DFT results

With r²SCAN, we obtain for orthorhombic Mg2RuPdZn (Imm2) an atomic volume of 16.7 A^3/atom.
With HSE06, we obtain for monoclinic CuAgSbO3 (Pc) (under an applied pressure of 2.5 GPa) an atomic volume of 13.3 A^3/atom.
Calculations on rhombohedral Ga4In3P5As2 (R3m) (biaxial ε_∥ = -3%, (0001) plane) with PET-MAD-S 1.6 (machine-learned potential) yield an atomic volume of 22.2 A^3/atom.
Calculations on rhombohedral BaCa2Sc4O9 (R-3m) with mBEEF yield an atomic volume of 14.1 A^3/atom.
With SevenNet-0 (machine-learned potential), we obtain for monoclinic Ge4SSeTe2 (C2/m) an atomic volume of 24.4 A^3/atom.
With rVV10, we obtain for orthorhombic Sc4Te3Se (Cmmm) an atomic volume of 25.0 A^3/atom.
With MACE-MPA-0 (machine-learned potential), we obtain for cubic Ba2FePtO6 (Fm-3m) an atomic volume of 13.5 A^3/atom.
Calculations on cubic Hf2SiGe (Fm-3m) (under an applied pressure of 12 GPa) with optB88-vdW yield an atomic volume of 17.0 A^3/atom.
With r²SCAN, we obtain for orthorhombic MgLaIrGe2 (F222) (I-4m2 atomic arrangement) an atomic volume of 19.7 A^3/atom.
Calculations on tetragonal BaVCoP2 (I-4m2) with PBEsol yield an atomic volume of 18.3 A^3/atom.
Calculations on LaLi2BiS4 (P2/m) with r²SCAN yield an atomic volume of 22.2 A^3/atom.
Calculations on cubic Mg3CdS4 (P-43m) with r²SCAN yield an atomic volume of 23.2 A^3/atom.
With PET-OMAD-S+D3(BJ) (machine-learned potential), we obtain for trigonal In5Ga3Te8 (P3m1) an atomic volume of 30.9 A^3/atom.
With r²SCAN, we obtain for rhombohedral Mg4Li3Ge (R-3m) an atomic volume of 18.8 A^3/atom.
With r²SCAN+D3(BJ), we obtain for TaS3 (Cmcm) an atomic volume of 18.2 A^3/atom. In the lab, TaS3 (P21/m) shows a volume of 18.56 Å³/atom (diffraction).
With HSE06, we obtain for C40 CrSi2 (P6222) (+0.75% biaxial strain in the (0001) plane) an atomic volume of 11.5 A^3/atom. In the lab, unstrained CrSi2 (P6422) shows a volume of 12.02 Å³/atom (diffraction).
Calculations on C6H3Cl2NO2 (P21/m) with r²SCAN+D3(BJ) yield an atomic volume of 12.5 A^3/atom. Experiment gives C6H3Cl2NO2 (P21/m) a volume of 13.26 Å³/atom (293 K, diffraction).
With PET-OMat-S+D3(BJ) (machine-learned potential), we obtain for C5H5NTe3 (P-1) an atomic volume of 13.8 A^3/atom.
With r²SCAN, we obtain for tetragonal Mn5Pb2Al (I4/mmm) (remark: doubtful) an atomic volume of 18.1 A^3/atom.
With rVV10, we obtain for P2TeS8 (C2/m) (remark: doubtful: it relaxed to a cell whose proportions differ from the given one's by over 8%) an atomic volume of 25.7 A^3/atom.
Calculations on monoclinic Fe2TeSeS2 (Pm) (under an applied pressure of 12 GPa) with r²SCAN yield an atomic volume of 15.1 A^3/atom.
Calculations on trigonal LuAlSi2 (P-3m1) with rev-vdW-DF2 yield an atomic volume of 18.7 A^3/atom.
Calculations on trigonal Ag8CuIn3 (P3m1) with HSE06 yield an atomic volume of 19.1 A^3/atom.
With r²SCAN, we obtain for monoclinic Si3C4 (C2/m) an atomic volume of 10.0 A^3/atom.